First-principles data

Formula, Space group, Case, experiment, Theory, Result
CuMn₂O₄, Fd3̄m, -, -, DFT (PBE), magnetization M 0.71 μ_B/atom
BaAg₄TeSe₂, P4/mmm, -, -, r²SCAN+rVV10, bulk elastic modulus 57 GPa
Rb₃VF₅, P6₃/mcm, -, -, r²SCAN+U, magnetization M 0.00 μ_B/atom
AcNiO₃, Pm3̄m, -, -, DFT (r2SCAN), magnetization M 0.20 μ_B/atom
CrV2N3, P-62m, -, -, DFT (PBE), calculated density 6.45 g/cm3; energy above the convex hull of competing phases 3 meV per atom; cohesive energy (E_coh) 6.07 eV/atom; total density of states (TDOS) at EF 0.55 per eV per atom
RbLi₂Bi, Pmmn, -, -, r²SCAN+rVV10, computed minimum vertical gap between the valence and conduction bands 0.67 eV
HoAu3, C2/m, -, -, DFT (PBE), calculated density 15.69 g/cm3; energy above the convex hull of competing phases 14 meV per atom; total density of states (TDOS) at EF 0.35 per eV per atom
Sr2Ga, I4/mmm, -, -, DFT (r2SCAN), calculated density 3.60 g/cm3; cohesive energy (E_coh) 2.35 eV/atom
SrCrF₄, P4/mmm, -, SrCrF4 (I4/mcm): volume = 14.64 Å³/atom (diffraction), r²SCAN+U, volume 16.2 A^3/atom
GdPtCu₂Zn₂, Amm2, -, -, r²SCAN+rVV10, magnetization M 1.26 μ_B/atom
BaLaAgFeO₅, Pmmm, -, -, r²SCAN+U, volume 14.1 A^3/atom
Li₂V₃O₇, P1, -, -, r²SCAN+U, site magnetic moment (max.) 0.80 μB; magnetisation μ0M 0.28 T; min(E_non-FM) − EFM 1 meV per magnetic atom
Cs₂SiSe₃, C2/m, -, -, DFT (r2SCAN), calculated density 3.88 g/cm3; energy above the convex hull of competing phases -33 meV per atom; cohesive energy (E_coh) 3.46 eV/atom
U₁₁N₉, C2/m, treated as non-magnetic, -, DFT (r2SCAN), formation energy -1.18 eV/atom
Fe₂OCl₄, P1̄, -, -, r²SCANh, site magnetic moment (max.) 3.55 μB; magnetisation μ0M 0.00 T; min(E_non-FM) − EFM -202 meV per magnetic atom
RbPd₂Pb, R3̄m, -, -, DFT (r2SCAN), volume 29.5 A^3/atom
TlAuTe₂, P4/mbm, -, -, hybrid DFT (HSE06), computed bandgap 0.23 eV
MgAl₂Se₄, R3̄m, -, -, hybrid DFT (HSE06), formation energy -1.11 eV/atom
LuTiSiH, P4/nmm, -, -, DFT (r2SCAN), site magnetic moment (max.) 0.66 μB; magnetisation μ0M 0.17 T; unsigned degree of spin polarisation at EF 9 %; min(E_non-FM) − EFM 6 meV per magnetic atom
Ca₂Mg₃Zn₃Ge₃, P6̄2m, -, -, DFT (r2SCAN), bulk elastic modulus 58 GPa
EuIrGe, Pnma, -, -, DFT (r2SCAN), shear modulus μ 43 GPa; elastic modulus (E) 114 GPa
Mg₂MoO₄Br₂, Amm2, -, -, DFT (PBE), formation energy -2.03 eV/atom
ScCu₅, F4̄3m, -, -, DFT (r2SCAN), formation energy -0.17 eV/atom
Fe₃O₄, Pmma, element: Fe, -, PBEsol+U+V (U and V by linear response), largest magnetic moment on any atom calculated with PBEsol+U+V 3.86 μB
La₂CoCrO₆, R3̄, -, -, r²SCAN+U, site magnetic moment (max.) 2.38 μB; magnetisation μ0M 0.31 T
MgGe(BO₃)₂, P2/c, -, -, DFT (r2SCAN), calculated density 4.12 g/cm3; energy above the convex hull of competing phases 50 meV per atom; cohesive energy (E_coh) 5.93 eV/atom
MgTa₃O₅, P1̄, -, -, DFT (r2SCAN), formation energy -2.59 eV/atom
NaScTe₂, R3̄m, -, -, r²SCAN+rVV10, formation energy -1.41 eV/atom
Bi₂Sn₂Te₂S₃, P3̄m1, -, -, hybrid DFT (HSE06), computed bandgap 0.41 eV
KFePdF₆, Pmna, -, -, r²SCANh, computed minimum vertical gap between the valence and conduction bands 2.43 eV; calculated density 3.91 g/cm3
Ac6CoIn2, Immm, -, -, DFT (r2SCAN), site magnetic moment (max.) 1.39 μB; magnetisation μ0M 0.00 T; unsigned degree of spin polarisation at EF 0.0 %; min(E_non-FM) − EFM -10 meV per magnetic atom
KBF₂(OH)₂, P2₁2₁2₁, -, -, the Bethe-Salpeter equation (on r²SCAN's bands), "S1 exciton binding energy (BSE) 1.681 eV; splitting between the lowest singlet and the lowest bright exciton 266 meV; E(first non-dark singlet) − E(S1) 84 meV; total oscillator strength of the first bright excitonic transition 1.01 per nm³; oscillator strength f of the lowest-energy bright exciton, maximized over light polarization 3.0 per nm³; singlet–triplet energy gap ΔEST 214.2 meV"